{"formula": "smithsonite (ZnCO3)", "xc": "DFT-PBEsol", "static relative permittivity": 10.0, "experiment": "static permittivity 9.58 (powder, coaxial line at 900 MHz)"}
{"formula": "SiGe2N4", "sg": "Imma", "xc": "DFT-PBEsol", "static relative permittivity": 14.1}
{"formula": "tetragonal SnGeO4", "sg": "No. 109", "xc": "DFT-PBEsol", "remark": "doubtful", "static relative permittivity": 16.4}
{"formula": "α-Al2O3", "sg": "R-3c", "xc": "DFT-PBE", "static relative permittivity": 10.8, "experiment": "static permittivity 10 (corundum, microwave ceramic)"}
{"formula": "rhombohedral ScAlO3", "sg": "No. 161", "xc": "DFT-PBE", "static relative permittivity": 16.2}
{"formula": "Zn4Si3GeN8", "sg": "P1", "xc": "DFT-r2SCAN", "static relative permittivity": 9.2}
{"formula": "trigonal In3Al2GaN6", "sg": "No. 157", "xc": "DFT-PBEsol", "remark": "doubtful", "static relative permittivity": 11.5}
{"formula": "SiS2-type BeBr2", "xc": "PBE+D3(BJ)", "static relative permittivity": 4.1}
{"formula": "rhombohedral Y2LuScO6", "sg": "No. 146", "xc": "DFT-PBE", "static relative permittivity": 18.1}
{"formula": "Mg4ZnO5", "sg": "I4/m", "xc": "DFT-PBEsol", "static relative permittivity": 12.0}
{"formula": "HfSnSi2O8", "sg": "I-4m2", "xc": "DFT-PBEsol", "static relative permittivity": 11.8}
{"formula": "wurtzite CdS", "xc": "DFT-PBE", "remark": "doubtful", "static relative permittivity": 10.0, "experiment": "static permittivity 8.7 (wurtzite, 298 K, clamped)"}
{"formula": "trigonal Mg3Zn3Te5Se", "sg": "No. 157", "xc": "DFT-PBEsol", "remark": "doubtful", "static relative permittivity": 9.8}
{"formula": "tetragonal InAl2PAs2", "sg": "No. 119", "xc": "DFT-PBEsol", "remark": "doubtful", "static relative permittivity": 12.9}
{"formula": "orthorhombic Sn2SiGeO8", "sg": "No. 44", "xc": "DFT-PBEsol", "static relative permittivity": 22.4}
{"formula": "rhombohedral ScInGa2O6", "sg": "No. 146", "xc": "DFT-PBEsol", "static relative permittivity": 16.2}